DFT results

Q: What does optB88-vdW give for IrSe2 (Pnma)?
A: The heat of formation is -0.33 eV per atom.

Task: estimate the PET-OMATPES (a learned potential that was trained on r2SCAN), at its own relaxed structure and not DFT's result for tetragonal KO2 (I4/mmm).
Answer: heat of formation -0.96 eV per atom
Experiment gives it a formation enthalpy of -284.51 kJ/mol (single crystal, 298.15 K, solution calorimetry).

Task: estimate the DFT-PBE result for RhSb3 (Im-3).
Answer: heat of formation -0.38 eV per atom
In the lab, it shows a formation enthalpy of -135.2 kJ/mol (powder, high-temperature direct synthesis calorimetry).

Q: What does r2SCAN0 give for hexagonal Laves phase Fe2Ta?
A: The heat of formation is -0.02 eV per atom.
Measurements on Fe2Ta (P63/mmc) find a formation enthalpy of -13.8 kcal/mol (298 K).

Q: What does B3LYP give for B2 NiGa (Pm-3m)?
A: The heat of formation is -0.31 eV per atom.
Experimentally, NiGa (Pm-3m) has a formation enthalpy of -91 kJ/mol (B2).

Q: What does PET-OMATPES (a learned potential that was trained on r2SCAN), at its own relaxed structure and not DFT's give for OTl2 (R-3m)?
A: The heat of formation is -0.67 eV per atom.
Measurements on it find a formation enthalpy of -167 kJ/mol (298 K, Kubaschewski thermochemical tables).

Task: estimate the r2SCAN+rVV10 result for M'-type O4TaY.
Answer: heat of formation -3.62 eV per atom
Experimentally, O4TaY (P2/c) has a formation enthalpy of -2067 kJ/mol (M' monoclinic, powder, 298 K, oxide melt solution calorimetry with literature oxide enthalpies).

Task: estimate the r2SCAN+rVV10 result for alpha-FeP4.
Answer: heat of formation -0.37 eV per atom

Task: estimate the vdW-DF3-opt2 result for H-phase CSTi2.
Answer: heat of formation -1.39 eV per atom

Q: What does revTPSS give for Cs2Hg6S7 (P42nm)?
A: The heat of formation is -0.42 eV per atom.

Q: What does vdW-DF2 give for 1T-Se2Zr?
A: The heat of formation is -1.38 eV per atom.

Task: estimate the optB86b-vdW result for Heusler AlCo2Ti (Fm-3m).
Answer: heat of formation -0.63 eV per atom
Experimentally, AlCo2Ti (Fm-3m) has a formation enthalpy of -220 kJ/mol, or -0.57 eV/atom (powder, 298 K, high-temperature direct synthesis calorimetry).

Q: What does vdW-DF3-opt2 give for half-Heusler MnNiSb?
A: The heat of formation is -0.15 eV per atom.

Task: estimate the DFT-PBE result for Fe2O4Ti (Imma).
Answer: heat of formation -1.82 eV per atom
Experimentally, Fe2O4Ti (ulvospinel, Fd-3m) has a formation enthalpy of -1497.4 kJ/mol, or -2.2171 eV/atom (298.15 K).

Q: What does DFT-PBEsol give for D022 Ni3V?
A: The heat of formation is -0.27 eV per atom.

Task: estimate the PBE+D3 result for normal spinel Al2MgO4.
Answer: heat of formation -3.04 eV per atom
As measured, Al2MgO4 (Fd-3m) has a formation enthalpy of -2299.1 kJ/mol (298.15 K, oxide melt solution calorimetry).

Q: What does PBE+D3 give for cubic spinel CdCr2O4?
A: The heat of formation is -1.74 eV per atom.

Task: estimate the PBE+D3 result for LiGaSe2 (Pna21).
Answer: heat of formation -0.90 eV per atom

Q: What does r2SCANh give for YGa2 (P6/mmm)?
A: The heat of formation is -0.79 eV per atom.
When YGa2 (P6/mmm) is measured, the formation enthalpy is -204.3 kJ/mol (powder, high-temperature direct synthesis calorimetry).

Q: What does vdW-DF-cx give for rock-salt AgBr (Fm-3m)?
A: The heat of formation is -0.28 eV per atom.
As measured, it has a formation enthalpy of -101 kJ/mol (298 K).

Task: estimate the r2SCAN+D4 result for orthorhombic PtSi (Pnma).
Answer: heat of formation -0.70 eV per atom
Measurements on it find a formation enthalpy of -120 kJ/mol (298.15 K).

Q: What does revPBE+D3 give for K2Se6Sn2Zn (P4/ncc)?
A: The heat of formation is -0.70 eV per atom.

Q: What does MS2 give for B6Yb (Pm-3m)?
A: The heat of formation is -0.41 eV per atom.

Task: estimate the revPBE+D3 result for K2O9Si4 (P63/m).
Answer: heat of formation -2.62 eV per atom
When K2O9Si4 (phase not stated) is measured, the formation enthalpy is -1035 kcal/mol, or -2.9921 eV/atom (298 K, crystalline, from the elements).

Q: What does DFT-r2SCAN give for C6CrO6 (Pnma)?
A: The heat of formation is -0.77 eV per atom.

Q: What does DFT-PBE give for PtHg (P4/mmm)?
A: The heat of formation is 0.04 eV per atom.

Q: What does vdW-DF3-opt2 give for zircon-type CrO4Y?
A: The heat of formation is -2.83 eV per atom.

Task: estimate the RPA result for orthorhombic PdS2 (Pbca) (on the r2SCAN+rVV10 structure).
Answer: heat of formation -0.30 eV per atom
In the lab, PdS2 (Pbca) shows a formation enthalpy of -81.2 kJ/mol (298 K).

Q: What does r2SCANh give for AlB2-type B2Y?
A: The heat of formation is -0.63 eV per atom.

Q: What does r2SCAN+D3 give for GaMnNi2 (Fm-3m)?
A: The heat of formation is -0.39 eV per atom.
Measurements on GaMnNi2 (Fm-3m) find a formation enthalpy of -119.2 kJ/mol (298 K, direct reaction calorimetry).

Q: What does DFT-PBEsol give for orthorhombic SiP (Cmc21)?
A: The heat of formation is -0.15 eV per atom.
In the lab, it shows a formation enthalpy of -0.321 eV/atom (298 K).

Task: estimate the DFT-PBE result for CoTa2O6 (P42/mnm).
Answer: heat of formation -2.36 eV per atom